Ti3TaCo4Al4 (Pmm2)
functional: EAM (force field)
remark: doubtful: it relaxed to a cell whose proportions differ from the given one's by over 8%
mean atomic volume: 15 Å^3/atom

CaCu4Sb2 (P42/mnm)
functional: PBEsol
mean density of states in a window of roughly ±0.4 eV centred on EF: 0.274 states/eV per atom

Hf2TaS4Se2 (P3m1, #156)
functional: rev-vdW-DF2
mean density of states in a window of roughly ±0.2 eV centred on EF: 0.376 states/eV per atom

MnCsC3N3 (Fm-3m, #225), -2.25% uniaxial strain along [111], other dimensions held
functional: OFR2
net magnetic moment μ: 0.1 μB per atom

HfCe2O6 (P-3m1, #164), -2% uniaxial strain along [0001]
functional: r²SCAN
a-axis length: 3.794 angstrom
c-axis lattice parameter: 8.933 angstrom
density ρ: 8.271 g/cm³
mean nearest-neighbour distance: 2.229 angstrom
minimum first-shell distance around O: 2.090 angstrom
distance from O to its farthest first-shell neighbor: 2.706 angstrom

Ga3PtY4 (Imm2, #44)
functional: r²SCAN
formation energy: -0.9 eV atom⁻¹

MoV2CrO6 (R3, #146)
functional: PBEsol
mean density of states in a window of roughly ±0.2 eV centred on EF: 0.595 states/eV per atom
spin polarization near EF: -13.37 %
largest single-site spin moment (m_max): 2.077 Bohr magnetons

Mg4SSe3 (Pmm2, #25)
functional: MACE-MPA-0 (machine-learned potential)
mean atomic volume: 26 Å^3/atom

AlGa3Nb4 (Pmm2, #25)
functional: MS-B86bl
formation energy: -0.4 eV atom⁻¹

Si2S3Se (P1), Cm order
functional: HSE06+D3
mean atomic volume: 27 Å^3/atom

AlNaS2 (R3m, #160)
functional: LDA
calculated band gap Eg: 2.3 eV

CrZn2S4 (Fmm2, #42)
functional: HSE06
largest single-site spin moment (m_max): 2.226 Bohr magnetons

Cd2Pb3S5 (R3m, #160)
functional: r2SCAN+rVV10
density ρ: 6.320 g/cm³
mean nearest-neighbour distance: 2.638 angstrom
a-axis length: 4.141 angstrom
c-axis lattice parameter: 53.45 angstrom
mean bond length between the Cd site and its 4 nearest neighbours: 2.564 angstrom

Lu2OS2 (P21/c, #14)
functional: PBEsol
remark: doubtful
CBM effective mass: 1.55 m0

VTaHf5C3 (P3m1, #156), at 1.5 GPa
functional: r²SCAN
mean density of states in a window of roughly ±0.2 eV centred on EF: 0.390 states/eV per atom
spin polarization near EF: 16.59 %
largest single-site spin moment (m_max): 2.046 Bohr magnetons

double perovskite strontium cobalt tungstate (I4/m, #87)
functional: SevenNet-l3i5 (machine-learned potential)
mean atomic volume: 13 Å^3/atom
experiment: Sr2CoWO6 (P21/c): volume 12.39 Å³/atom (diffraction)